copper(I) perrhenate in I41cd, No. 110
functional: DFT (r2SCAN)
unit-cell parameter a: 13.78 Å
lattice parameter c: 7.529 Å
calculated density: 5.833 g/cm^3
average nearest-neighbor distance: 1.768 Å
experimental value: a = 13.697, c = 7.773 Å (single crystal, single-crystal X-ray diffraction); CuReO4 (phase not stated): density 5.7 g/cm³

CoRuSi4 in R-3m, No. 166, at 10 GPa
functional: DFT (r2SCAN)
unit-cell parameter a: 3.712 Å
lattice parameter c: 39.29 Å
calculated density: 5.787 g/cm^3
average nearest-neighbor distance: 2.295 Å
minimum first-shell distance around Si: 2.210 Å
maximum distance from Si to its first-shell neighbors: 2.634 Å

beta-tungsten, -0.5% uniaxial strain parallel to [110]
functional: DFT (LDA)
remark: doubtful
near-Fermi-level density of states (DOS, window half-width ≈ 0.2 eV): 0.370 states/eV per atom

Cl5KNa4 in Immm, No. 71
functional: hybrid DFT (HSE06)
calculated lowest direct bandgap: 6.295 eV

MnPdS3Se in Cm, No. 8, +1.6% strain along the [010] axis, no transverse cell relaxation
functional: r2SCAN+rVV10
calculated band gap: 0.0 eV

CuInO5Sc2 in P3m1, No. 156
functional: hybrid DFT (HSE06)
remark: doubtful: it includes the strain energy of another functional's geometry
heat of formation: -2.4 eV per atom

Ba5Mn5O13 in P4/m, No. 83
functional: PET-OMat-S (machine-learned potential)
compression modulus: 100 GPa

Al4Co2NiRu in Pmm2, No. 25
functional: DFT (r2SCAN)
compression modulus: 193 GPa

AgLa2Ni2 in Cmmm, No. 65
functional: DFT-PBEsol
calculated band gap: 0.0 eV

Ta2Co2AlSb in I-42d
functional: r2SCAN+rVV10
calculated band gap: 1.1 eV

CaGe2O6Pb in Fm-3m, No. 225
functional: DFT-PBEsol
compression modulus: 186 GPa

PSeV in Immm, No. 71, ε_biax = +2.25% in the (001) plane
functional: hybrid DFT (HSE06)
calculated band gap: 0.0 eV

BaNbO6PbTi in I4/mmm, No. 139
functional: DFT-PBEsol
near-Fermi-level density of states (DOS, window half-width ≈ 0.4 eV): 0.231 states/eV per atom

Y5O7 in C2/m
functional: r2SCAN+SOC
calculated band gap: 0.0 eV

C4Hf2NbSc in P2/m, No. 10
functional: PET-OMAD-S (machine-learned potential)
heat of formation: -0.8 eV per atom

As2NiZr2 in P63/mmc, No. 194
functional: DFT-PBEsol
compression modulus: 151 GPa

Al5FeY3 in P-62m, No. 189
functional: HISS
remark: not the ground state
calculated band gap: 0.0 eV

CoNi2PtSi5 in Imm2, No. 44, ε_biax = +4.5% in the (001) plane
functional: r2SCAN+rVV10
near-Fermi-level density of states (DOS, window half-width ≈ 0.2 eV): 0.394 states/eV per atom

As2BaHf in P63/mmc, No. 194
functional: SevenNet-l3i5 (machine-learned potential)
heat of formation: -1.1 eV per atom

Al2BaF10Sr in Imm2, No. 44
functional: hybrid DFT (HSE06)
calculated band gap: 7.6 eV

CaZnCdTeO6 in R3
functional: DFT (r2SCAN)
calculated band gap: 2.5 eV

Hf3N2Ti in Amm2, No. 38, (001) plane strained biaxially by +1%, remaining dimensions unchanged
functional: OFR2
near-Fermi-level density of states (DOS, window half-width ≈ 0.2 eV): 0.449 states/eV per atom

Ba3GaIn2Mg3 in P-62m, No. 189, ε_biax = +2% in the (11-20) plane
functional: DFT (LDA)
calculated band gap: 0.0 eV

Dy2CuO4 in I4/mmm
functional: DFT-PBEsol
unit-cell parameter a: 3.832 Å
lattice parameter c: 11.43 Å
calculated density: 8.960 g/cm^3
average nearest-neighbor distance: 2.100 Å